Computed values

formula; space group; system; experimental value; functional; result
monoclinic BaMg2CdAl2Ge2O10F2; C2; -; -; a search for surface states (r2SCAN); surface band gap (semilocal DFT) 3.82 eV
tetragonal zinc antimonite; P4_2/mbc; -; -; DD-r2SCANH with spin-orbit coupling; computed bandgap energy 4.36 eV
trigonal GaSiTe; P-3m1; -; -; r2SCAN+D4; formation enthalpy -0.26 eV atom⁻¹
tetragonal CaIr2Ge2; I4/mmm; -; -; r2SCAN meta-GGA; formation enthalpy -0.74 eV atom⁻¹
hexagonal thallium bismuth sulfide; P6_3/mmc; -; -; r2SCAN meta-GGA; "crystallographic density D_x 7.27 g/cm3; cohesive energy per atom 3.06 eV atom⁻¹"
tetragonal Y6In3O2; I4/mmm; -; -; r2SCAN+rVV10; volume 24.3 Å³/atom
monoclinic Li6Bi7Te14; P2/m; -; -; r2SCAN+rVV10; volume 30.0 Å³/atom
Mo2AlC MAX phase; P6_3/mmc; neutral vacancy on the aluminum sublattice (V_Al), under aluminum-rich conditions; -; r2SCAN meta-GGA; defect formation enthalpy ΔH_f 2.07 eV
triclinic Sr16CuHf15O45F3; P1; -; -; HSE06 hybrid DFT; computed electronic band gap E_g with SOC included 3.30 eV
WAs2O7; C2; -; -; r2SCAN+U; "shear modulus G 22 GPa; modulus of elasticity in tension 50 GPa"
rhombohedral Cs2Pd3(0001); R-3m; -; -; r2SCAN meta-GGA; E_surf 0.04 J/m²
CaCoN; P42/mmc; -; -; r2SCAN meta-GGA; formation enthalpy -0.71 eV atom⁻¹
tetragonal NiPt2Ag2; I4/mmm; -; -; r2SCAN meta-GGA; "shear modulus G 57 GPa; modulus of elasticity in tension 155 GPa"
hexagonal Co2ZrGe; P6_3/mmc; -; -; r2SCAN meta-GGA; "maximum local magnetic moment 1.28 μ_B; saturation magnetic polarisation J_s 0.00 T; absolute spin polarisation at the Fermi level 0.00 %; E(lowest non-FM order) − E(FM) -60 meV per magnetic atom"
Nd2GeO4; C2/m; -; -; r2SCAN meta-GGA; bulk modulus B 114 GPa
ScIn7O12; R3; -; -; r2SCAN meta-GGA; net spin moment 0.00 Bohr magnetons per atom
Ba3Cr2O8; C2; element: O; -; r2SCAN+U; surface V_O formation energy 3.77 eV
monoclinic CdSe2O5; P2_1/c; -; -; r2SCAN+rVV10; "shear modulus G 10 GPa; modulus of elasticity in tension 26 GPa"
cinnabar mercury telluride; -; -; HgTe (F-43m): volume = 33.85 Å³/atom (diffraction); r2SCAN+rVV10; volume 30.8 Å³/atom
In8Ga6O21; P63/m; -; -; the study of doping limits (r2SCAN, against HSE06's band edges); "VBM-referenced Fermi energy at the hole-doping limit 0.98 eV; n-type doping limit below the CBM -1.69 eV"
hexagonal Ba2CuSi3; P6/mmm; -; -; r2SCAN+rVV10; computed bandgap energy 0.00 eV
monoclinic GaCrMo2O8; Cm; -; -; r2SCAN+U; formation enthalpy -2.06 eV atom⁻¹
trigonal La4O4TeSe; P-3m1; substitutional arsenic on the selenium site (As_Se); -; the study of a defect (r2SCAN, against HSE06's band edges); defect formation energy E_f (E_F at midgap, most favorable chemical potentials) -0.16 eV
filled skutterudite KRu4Sb12; -; -; -; r2SCAN meta-GGA; net spin moment 0.00 Bohr magnetons per atom
tetragonal Mn2CoSb; P4/nmm; -; Mn2CoSb (F-43m): saturation moment per atom = 0.98 μB (polycrystal, 5 K, SQUID); r2SCAN meta-GGA; net spin moment 0.48 Bohr magnetons per atom
tetragonal LiBaPt; P4/nmm; -; -; r2SCAN+rVV10; net spin moment 0.00 Bohr magnetons per atom
rhombohedral ordered Ba0.75Sr0.25Al2; R3m; -; -; r2SCAN meta-GGA; formation enthalpy -0.24 eV atom⁻¹
Ni3Sn; Pmmn; -; Ni3Sn (P63/mmc): formation enthalpy = -93.8 kJ/mol; r2SCAN meta-GGA; formation enthalpy -0.12 eV atom⁻¹
tetragonal NdMg12; I4/mmm; -; -; r2SCAN meta-GGA; formation enthalpy -0.06 eV atom⁻¹
orthorhombic TiTa2C3(103); Immm; -; -; r2SCAN meta-GGA; E_surf 1.79 J/m²
cubic Pb4Os4O13; F-43m; -; -; r2SCAN meta-GGA; volume 13.3 Å³/atom
rhombohedral KLaMgTeO6; R3; -; -; r2SCAN meta-GGA; net spin moment 0.00 Bohr magnetons per atom